DFT results

LaRuSn₂ in Cmcm, No. 63 / r2SCAN / mass per unit volume 8.40 g/cm^3 / energy relative to competing phases 18 meV atom⁻¹ / cohesive energy 4.77 eV/atom / density of states at the Fermi level 0.51 per eV per atom
KCu2NbS4 in Ama2 / r2SCANh / calculated bandgap 2.64 eV
FeZn in P4/mmm, No. 123 / r2SCAN / shear modulus 55 GPa / modulus of elasticity 147 GPa
Zr2Mo2C3 in C2/m / PBEsol+DMFT at 600 K with a fixed double counting, paramagnetic / DMFT bandgap Eg in the PM phase 0.0 eV / effective mass enhancement from dynamical mean-field theory 1.08 / Sommerfeld constant per formula unit calculated within DMFT 8.6 mJ/(mol K²) / largest unscreened (instantaneous) local moment along one axis within DMFT 1.74 Bohr magnetons / max. long-lived local moment mz (DMFT, PM phase) 0.13 Bohr magnetons
α-Si3N4 in P31c / HSE06 / calculated smallest direct band-gap energy Eg,dir 6.21 eV; vs experiment: optical gap 5.6 eV (powder, diffuse reflectance edge)
MgScAlO₄ in P2/m, No. 10 / a learned potential, at 300 K with vibrations, on a structure that the potential relaxed and DFT didn't / volume at 300 K from a machine-learned potential including vibrational effects 10.75 Å^3/atom
rutile NbO₂ / the RPA on formation and cohesion (on r2SCAN's orbitals) / RPA cohesive energy 6.57 eV/atom / compound formation energy from RPA total energies -2.62 eV/atom; vs experiment: formation enthalpy -797 kJ/mol (rutile type); NbO2 (tetragonal, I41/a): cohesive energy 6.9272 eV per atom (0 K)
normal spinel MgAl₂O₄ / a learned potential, quasi-harmonic to first order, on a structure that the potential relaxed and DFT didn't / αc (300 K, MLIP) 5.3 10⁻⁶/K; vs experiment: linear thermal expansion coefficient 7.6 10⁻⁶/K (spinel)
wolframite-type MgWO4 in P2/c / r2SCAN+U / net magnetization 0.00 Bohr magnetons per atom
Ca₃SbP in Pm3̄m, No. 221 / the RPA on formation and cohesion (on r2SCAN's orbitals) / RPA cohesive energy 3.22 eV/atom / compound formation energy from RPA total energies -1.07 eV/atom
MgTiN₂ in I4₁/amd, No. 141 / HSE06 / calculated smallest direct band-gap energy Eg,dir 0.75 eV
V2RuB2 in Cmmm, (041) surface / r2SCAN / E_surf 3.20 J m⁻²
GdBiO₃ in R3̄, No. 148 / r2SCAN (remark: not an altermagnet) / current spin polarization along the optimal direction 0.00 % / max. AM spin splitting 0.00 eV / average altermagnetic spin splitting 0.000 eV
K₂AgAs in Cmcm, No. 63 / HSE06 / net magnetization 0.00 Bohr magnetons per atom
zinc-blende GaSb in F-43m / G₀W₀@HSE06 / smallest direct quasiparticle gap from G0W0 on top of HSE06 0.95 eV / smallest vertical gap relative to the band gap Eg, both from HSE06-based G₀W₀ 0.00 eV; vs experiment: band gap 0.73 eV (298 K)
Al₂SiSe in I4̄2d, No. 122 / diffusion Monte Carlo on cohesion (with LDA's fixed nodes, against r2SCAN) / diffusion Monte Carlo correction to the cohesive energy 0.00 eV/atom
Ca2Mg(BO3)2 in C2/m / HSE06 / calculated bandgap 6.26 eV
AcB₆ in Pm3̄m, No. 221 / the RPA on the volume (on r2SCAN's orbitals) / RPA equilibrium volume 10.55 Å^3/atom
Cu2NiSiO5 in C2/m / r2SCAN+U / atomic volume 11.3 Å^3/atom
ZnBeTe2 in P-4m2 / r2SCAN+rVV10 / mass per unit volume 5.43 g/cm^3 / energy relative to competing phases 18 meV atom⁻¹ / cohesive energy 3.12 eV/atom
calcite-type FeBO₃ / r2SCAN+U / max. atomic moment 4.05 Bohr magnetons / μ0M 0.00 T / energy of the lowest non-ferromagnetic order relative to the ferromagnetic state -111 meV per magnetic atom; vs experiment: ordered moment 4.7 μB (for Fe, at 77 K), saturation magnetisation 0.0115 T (300 K, weak net magnetisation of antiferromagnet)
In4SnO7 in Pmn21 / r2SCAN / formation energy -1.58 eV/atom
Ba₃InAs₃ in Pnma, No. 62 / r2SCAN+rVV10 / net magnetization 0.00 Bohr magnetons per atom
Ca2VO3 in C2/m / r2SCAN+U / formation energy -2.89 eV/atom
GdVO₄ in I4₁/amd, No. 141, (100) surface / r2SCAN / IP 7.52 eV
BaMgSi in P4/nmm, No. 129 / r2SCAN, quasi-harmonic to first order / c-axis CTE at 300 K (r2SCAN) 13.4 10⁻⁶/K
RbNaPbO3 in Cmcm, (101) surface / r2SCAN+rVV10 / E_surf 0.69 J m⁻²
Ca₂BN₂F in Pnma, No. 62 / diffusion Monte Carlo on cohesion (with LDA's fixed nodes) / DMC atomization energy per atom 5.45 eV/atom
Ba₂OTe in P4/nmm, No. 129 / r2SCAN / calculated bandgap 2.20 eV; vs experiment: optical gap 2.93 eV (for light polarised perpendicular to c, at an unstated temperature, by optical absorption, on a thin flake of a single crystal)
cristobalite-type GeO₂ in P4₁2₁2, No. 92 / AFQMC on cohesion (with the RPA's size correction) / E_coh (AFQMC) 4.971 eV/atom / fraction of the cohesive energy due to electron correlation 40 %; vs experiment: GeO2 (rutile, P42/mnm): cohesive energy 340.9 kcal/mol, or 4.928 eV per atom
GaSiO₃ in P3̄1m, No. 162 / AFQMC on the volume (with the RPA's size correction) / AFQMC bulk modulus 156.6 GPa / AFQMC equilibrium volume 11.42 Å^3/atom / ΔV/V (AFQMC − DFT) 0.0 %
MnWO₄ in P2/c, No. 13 / r2SCAN+U / bulk modulus B0 139 GPa; vs experiment: bulk modulus 131 GPa (single crystal, high-pressure single-crystal diffraction of Macavei and Schulz)